Computed values

Q: What does r2SCAN, with a whole hole give for V12Fe5B2 (space group Cmmm, orthorhombic) (element: B, hole: whole) (remark: may be 1 to 2 eV off in a magnet with no gap)?
A: The energy of the first inflection in the boron K-edge XANES in the full core-hole (FCH) approximation is 187.6 eV, the B K-edge first-peak energy with a full core hole is 193.4 eV and the B K-edge XAS energy at maximum intensity, E_max (FCH) is 193.4 eV.

Task: estimate the r2SCAN result for TlAgCd2O4 (space group P4/mmm, tetragonal).
Answer: crystal density 9.28 g/cm3, cohesive energy (E_coh) 3.12 eV/atom and N(EF) 0.231 per eV per atom

Q: What does PBEsol give for PrH3(11-1) (space group C2/m, monoclinic)?
A: The E_surf is 0.70 J m-2.

Q: What does r2SCAN give for LaZn2 (space group Imma, orthorhombic)?
A: The volume per atom is 22.1 Å^3/atom.
When LaZn2 (Imma) is measured, the volume is 23.00 Å³/atom (diffraction).

Q: What does r2SCAN give for Mn4PbAs2 (space group R-3m)?
A: The crystal density is 6.95 g/cm3, the energy relative to competing phases is 96 meV/atom, the cohesive energy (E_coh) is 3.28 eV/atom and the N(EF) is 0.43 per eV per atom.

Task: estimate the r2SCAN+DMFT at 600 K with a fixed double counting, paramagnetic result for Mn3Fe3Si2B (space group P-62m, hexagonal) (double counting: fixed, bands: r2scan, kelvin: 600).
Answer: gap in the paramagnetic DMFT spectral function 0.0 eV, DMFT local moment m_loc on long timescales 1.45 μB and instantaneous local moment (DFT+DMFT) 2.35 μB

Q: What does HSE06 give for K3AsS4 (space group Pnma, orthorhombic)?
A: The volume per atom is 29.3 Å^3/atom.

Task: estimate the a photovoltaic cell's simulation (drift-diffusion, with HSE06's gap and AMSET on r2SCAN's bands) result for PbSn6GeS8 (space group R3, rhombohedral) (light: lamp, lifetime: 1, gap: HSE06, bands: semilocal).
Answer: PCE under the lamp 24.6 %, Voc under lamp light 0.70 V, short-circuit responsivity under the lamp spectrum 464 mA/W and fill factor (FF) under the lamp 75 %

Q: What does r2SCAN give for YV6W (space group P4/nmm, tetragonal)?
A: The maximum magnetic moment on an individual atom is 1.83 μB, the magnetic polarization J is 0.00 T, the magnitude of the spin polarisation P at the Fermi energy is 0.00 % and the energy advantage of parallel spin alignment over the best alternative arrangement is -74 meV per magnetic atom.

Q: What does r2SCAN give for Zr2IrSn (space group C2/m, monoclinic)?
A: The net spin moment is 0.00 μB per atom.

Task: estimate the r2SCAN+rVV10 result for CdInSbTe (space group R3m, rhombohedral).
Answer: bulk modulus B 39 GPa

Q: What does r2SCAN give for MnFe6Si (space group Cmmm, orthorhombic)?
A: The bulk modulus B is 163 GPa.

Task: estimate the r2SCAN+U result for Na2Mn3SiO6 (space group P-31m, trigonal).
Answer: crystal density 4.22 g/cm3 and energy relative to competing phases 214 meV/atom

Q: What does r2SCAN give for CoNi4Cu(021) (space group Pmmm, orthorhombic)?
A: The E_surf is 2.25 J m-2.

Q: What does r2SCAN give for La2PtO5 (space group P-1, triclinic)?
A: The formation energy per atom is -2.54 eV/atom.

Task: estimate the r2SCAN+rVV10 result for MgSe (space group P6_3/mmc, hexagonal) (ISPIN = 1).
Answer: crystal density 3.52 g/cm3 and cohesive energy (E_coh) 3.67 eV/atom
In the lab, MgSe (phase not stated) shows a cohesive energy of 662 kJ/mol (heats of formation). In the lab, MgSe (rock salt, Fm-3m) shows a density of 4.21 g/cm³.

Q: What does PET-MAD give for the (210) surface of CoB (space group Pnma)?
A: The ΔE_ads of undissociated H2 (relaxed and computed with an ML potential) is -0.59 eV.

Q: What does AFQMC on cohesion (with the RPA's size correction) give for Li3CuTe2 (space group P-4m2, tetragonal)?
A: The AFQMC cohesive energy is 3.14 eV/atom and the correlation share of E_coh is 38 %.

Q: What does r2SCAN+rVV10 give for Cu3Te2 (space group P2_1/m, monoclinic) (ISPIN = 1)?
A: The crystal density is 7.20 g/cm3, the cohesive energy (E_coh) is 3.55 eV/atom and the N(EF) is 0.443 per eV per atom.

Q: What does r2SCAN give for Be2B2O5 (space group C2, monoclinic)?
A: The formation energy per atom is -2.64 eV/atom.

Task: estimate the r2SCAN result for Ca3ZrGe3TeO14 (space group R-3m, rhombohedral).
Answer: net spin moment 0.00 μB per atom

Task: estimate the r2SCAN result for B20 CrSi(100) (same orientation, cut at a different position).
Answer: E_surf 1.93 J m-2

Task: estimate the r2SCAN+D4 result for the (101) surface of As2Se3 (space group Pnma).
Answer: E_surf 0.20 J m-2

Task: estimate the r2SCAN result for C21N(001) (space group P-1, triclinic).
Answer: ionisation energy 3.70 eV